DFT results

formula & symmetry & system & functional & result & expt. \\
\hline
θ-Al2O3 & C2/m & - & PBE0@PBE & calculated bandgap energy 7.00 eV & band gap 7.4 eV (θ) \\
TaSTe & R3m, rhombohedral & - & PBE+D3(BJ) & minimum optical phonon frequency ω$_{min}$ at the Γ point (imaginary modes negative) 126.3 cm^-1 & - \\
PtNiCu2Al4 & Pmm2 & +2.25% shear strain between [001] and [010] & PBE & mean density of states in a window of roughly ±0.2 eV centred on E$_F$ 0.247 states/eV per atom; strain-induced change in total energy 0.387 meV atom⁻¹ & - \\
BaBi$_2$Co$_2$O$_7$ & C2, monoclinic & - & r2SCAN & maximum spin magnetic moment on a single atom 2.890 μ_B & - \\
TiMoCo$_2$Si$_2$ & Pmc2$_1$, orthorhombic & 16 GPa & PBEsol & V/N 11.7 A^3/atom & - \\
Cu2O & Pn-3m & -1.2% biaxial strain in the (001) plane & PBEsol+D3(BJ) & m$_e$* 0.91 m_e & unstrained Cu2O (cuprite, Pn-3m): electron mass 0.99 m_e \\
AlSc$_2$N$_3$ & P$\bar{3}$m1, trigonal & - & PBEsol & calculated bandgap energy 0.30 eV & - \\
PrCr$_4$In$_8$ & I4/mmm, tetragonal & - & PBE & V/N 21.7 A^3/atom & - \\
GeSi$_3$O$_8$ & P3, trigonal & +1.6% axial strain in the [0001] direction & PBE+D3(BJ) & harmonic mean of the directional hole effective masses 1.937 m_e & - \\
GeSi$_5$ & Pmma, orthorhombic & -2.4% axial strain in the [010] direction & PBE & calculated E$_g$^dir 0.440 eV & - \\
SnZrO$_3$ & R3m, rhombohedral & under biaxial strain of +1% in the (0001) plane & r2SCAN & strain-induced change in total energy 2.570 meV atom⁻¹; average in-plane stress (σ$_{xx}$ + σ$_{yy}$)/2 (tensile > 0) 2.791 GPa & - \\
TaWMoSi$_6$ & Cm, monoclinic & - & PBE & mean density of states in a window of roughly ±0.2 eV centred on E$_F$ 0.253 states/eV per atom & - \\
Ge2BiSb3Te8 & R3m & -1.5% biaxial strain in the (0001) plane & rev-vdW-DF2 & out-of-plane strain ε$_⊥$ for the (0001) orientation 1.670 % & - \\
KHgSb & P63/mmc & - & LDA & formation energy -0.40 eV per atom & - \\
In$_3$SbSe$_3$Te$_3$ & Pm, monoclinic & in the unit cell of Bi$_3$SbSe$_3$Te$_3$ & PBE+D3(BJ) & mean density of states in a window of roughly ±0.2 eV centred on E$_F$ 0.189 states/eV per atom & - \\
monoclinic LiScN2O7 & C2 & - & PBE & V/N 10.3 A^3/atom & - \\
MoNbCo$_4$ & F$\bar{4}$3m, cubic & - & MACE-MPA-0 (machine-learned potential) & formation energy -0.06 eV per atom & - \\
Li2GeS3 & Cc & - & PET-OMat-S+D3(BJ) (machine-learned potential) & minimum optical phonon frequency ω$_{min}$ at the Γ point (imaginary modes negative) 78.14 cm^-1 & - \\
CrAl$_2$ & P6/mmm, hexagonal & - & PET-OMat-S (machine-learned potential) & V/N 13.8 A^3/atom & - \\
HfZrSe$_4$ & C2/m, monoclinic & - & PBE+D3(BJ) & minimum optical phonon frequency ω$_{min}$ at the Γ point (imaginary modes negative) 58.87 cm^-1 & - \\
scheelite HfGeO$_4$ & - & under biaxial strain of -3% in the (001) plane & rev-vdW-DF2 & harmonic mean of the directional hole effective masses 1.423 m_e & - \\
In$_3$AlP$_2$As$_2$ & Pmm2, orthorhombic & under biaxial strain of -1.5% in the (001) plane & HSE06@PBE & calculated bandgap energy 1.04 eV & - \\
SrHgPBr & Pmm2, orthorhombic & - & PBE & formation energy -0.90 eV per atom & - \\
Zr2HfGeO8 & Cm & - & GLLB-SC & m$_e$* 0.98 m_e & - \\